Formula  Space group  System  Theory  Remark  Result  observed
monoclinic NbTi3O8  C2/m  neutral O vacancy defect (site 2 of 3), 36-atom host supercell  PBEsol  doubtful: the average over energy may be far from the value at the Fermi level itself, and can even change the other way  electronic DOS in a window of about ±0.4 eV centered on the Fermi energy 0.510 states/eV per atom  -
tetragonal PbTe3  P4/nmm  (100) surface, d_slab = 6.7 Å  r2SCAN  -  average nearest-neighbour interatomic distance 3.039 Å; slab thickness between the outermost nuclei 4.524 Å; minimum nearest-neighbour distance 3.001 Å  -
monoclinic PtNb2S4Se2  C2/m  neutral Nb vacancy defect, 27-atom host supercell  optB88-vdW  -  electronic DOS in a window of about ±0.4 eV centered on the Fermi energy 0.261 states/eV per atom  -
HfNb4MoN6  R3  P substituting for N (site 1 of 2), 1 in 24  r2SCAN  -  substitutional energy 3.64 eV  -
Cu3Au-type PtNi3  -  (311) surface, d_slab = 6.5 Å  HSE06  doubtful  magnetic moment per atom 0.83 μ_B/atom  -
In4Se3S  Pm  -  r2SCAN+D3(BJ)  -  formation enthalpy -0.69 eV per atom  -
orthorhombic SrPd2Al  Pmmn  (010) surface, d_slab = 13.7 Å  HSE06  -  calculated VBM–CBM gap 0.00 eV  -
cubic Fr2NaAlCl6  Fm-3m  -  PBEsol  -  me* 0.41 m_e  -
orthorhombic RhPd14Ag  Amm2  neutral Rh-on-Pd antisite (site 3 of 7), 48 atoms per supercell, pure elements as reference  r2SCAN+D3(BJ)  doubtful: it includes the strain energy of another functional's geometry  energy of formation 0.23 eV  -
tetragonal PtNi4  I4/m  -  PBEsol  -  mean atomic volume 11.4 Å³ per atom  -
β-Nb2C  -  (10-10) surface, d_slab = 20.2 Å  SevenNet-0 (machine-learned potential)  -  surface energy 2.39 J/m^2  -
orthorhombic Sr3Al2Si2  Immm  -  PET-OMat-S (machine-learned potential)  -  mean atomic volume 28.1 Å³ per atom  volume 26.64 Å³/atom (diffraction)
orthorhombic Zr2ZnIn  Pmmm  (110) surface, d_slab = 9.9 Å  r2SCAN  -  electronic DOS in a window of about ±0.2 eV centered on the Fermi energy 0.983 states/eV per atom  -
tetragonal CdSn4Te5  I4/m  (100) surface, d_slab = 4.9 Å  PBEsol  -  surface energy 0.34 J/m^2  -
Cd5Se3Te2  R3m  (010) surface, 8.8 Å film  bond-order (force field)  -  surface energy 0.64 J/m^2  -
YSc2PtGa3Ge2  Amm2  (010) surface, 17.8 Å film  optB88-vdW  doubtful: it includes the strain energy of another functional's geometry  surface energy 0.94 J/m^2  -
monoclinic Y3Sc3In2N8  Pm  neutral Y interstitial, 32 atoms per supercell, pure elements as reference  SOGGA11  doubtful: it includes the strain energy of another functional's geometry  energy of formation 8.37 eV  -
monoclinic Mn3Rh2Se8  C2/m  Ru substitutional on Rh, 1 out of 4  r2SCAN  not the ground state; doubtful  substitutional energy 0.71 eV  -
orthorhombic In2AlN2P  Imm2  (010) surface, d_slab = 7.5 Å  LDA  -  electronic DOS in a window of about ±0.2 eV centered on the Fermi energy 0.309 states/eV per atom  -
monoclinic Si  C2/m  (001) surface, H-capped slab of thickness 12.5 Å  HISS  -  calculated VBM–CBM gap 1.54 eV  bulk Si (adamantine, Fd-3m): band gap 1.12 eV (300 K)
orthorhombic GaB2P3  Imm2  (100) surface, d_slab = 5.1 Å  HSE06  -  calculated lowest direct band-gap energy E_dir 0.873 eV  -
triclinic Y6CoBr10  P-1  (001) surface, d_slab = 8.4 Å  HSE06  -  ionization potential 4.34 eV  -
tetragonal Ti2Ga5  P4/mbm  (100) surface, d_slab = 9.0 Å  r2SCAN+SOC  -  work function 3.92 eV  -
Au2Ga5  C2/c  (001) surface, 7.4 Å film  PBEsol+D3(BJ)  -  electronic DOS in a window of about ±0.2 eV centered on the Fermi energy 0.364 states/eV per atom  -